Calculated properties

With PBE+U, we obtain for BaFe₄GdO₇ (space group P2₁, monoclinic) a net spin moment of 0.6 Bohr magnetons per atom. Calculations on AgAlSSe (space group I2₁2₁2₁, orthorhombic) (-2% equibiaxial strain in (001)) with GGA-PBEsol yield a ΔE vs. the undeformed cell of 3.623 meV per atom and an average in-plane stress (tensile positive) of -1.267 GPa. Calculations on As₈GeSi₃Zn₄ (space group P4̄, tetragonal) with HSE06@PBE yield a computed band gap of 1.5 eV. With GGA-PBEsol, we obtain for Co₆NbW (space group P4/mmm, tetragonal) (+3.6% biaxial strain in (001), no Poisson relaxation) a computed band gap of 0.0 eV. With GGA-PBE, we obtain for MoP (space group P-6m2) a K0 of 218 GPa. When it is measured, the bulk modulus is 213 GPa (WC-type hexagonal, powder, 300 K, high-pressure synchrotron XRD). With PET-OMAD-S (machine-learned potential), we obtain for Cd₂SSe (space group Cm, monoclinic) (ordered, space group Cm, 56% unlike pairs) a mean atomic volume of 26 Å^3/atom. Calculations on CoPtFe (space group P3m1) with EAM (force field) (remark: without LO-TO splitting) yield a top zone-centre optical mode of 274 cm⁻¹. Calculations on AlGaN₈Y₆ (space group P3m1, trigonal) (lattice parameters set to In₆GaAlN₈ values) with GGA-PBEsol yield a mean nearest-neighbor separation of 1.980 Å and a ⟨dNN⟩ (Y site, 4-fold coordination) of 2.172 Å. With DFT-LDA, we obtain for KInF₄ (potassium tetrafluoroindate) (space group I4̄m2, tetragonal) (remark: doubtful: it includes the strain energy of another functional's geometry) a formation energy per atom of -2.7 eV/atom. With GGA-PBE, we obtain for InTe (indium monotelluride) (space group Pm3̄m, cubic) (remark: doubtful: it includes the strain energy of another functional's geometry) a ΔE relative to I4/mcm of 199.7 meV per atom. Calculations on Cs₅LiS₆ (space group Amm2, orthorhombic) with GGA-PBE (remark: doubtful) yield a directionally averaged hole effective mass (harmonic mean) of 2.674 m_0. With GGA-PBEsol, we obtain for CdO₈W₂Zn (space group P2, monoclinic) (-0.8% equibiaxial strain in (100)) (remark: doubtful) a directionally averaged hole effective mass (harmonic mean) of 1.053 m_0. With DFT-LDA, we obtain for tetragonal germania (uniaxial [100] strain of -2%) a ΔE vs. the undeformed cell of 2.040 meV per atom and a uniaxial stress σ (positive in tension) of -3.934 GPa. With PET-OMat-S (machine-learned potential), we obtain for high quartz (silica) (remark: without LO-TO splitting) a top zone-centre optical mode of 1167 cm⁻¹. Measurements on SiO2 (rutile (stishovite), P42/mnm) find a highest zone-centre phonon of 967 cm⁻¹ (Raman scattering). With PBE+D3(BJ), we obtain for cubic SrF2 (space group Fm-3m) (+1.6% biaxial strain in the (110) plane) a ΔE vs. the undeformed cell of 3.467 meV per atom and an average in-plane stress (tensile positive) of 2.057 GPa. Calculations on Ge₃NaRh (space group I4mm, tetragonal) with GGA-PBE (remark: doubtful: it includes the strain energy of another functional's geometry) yield a formation energy per atom of -0.2 eV/atom.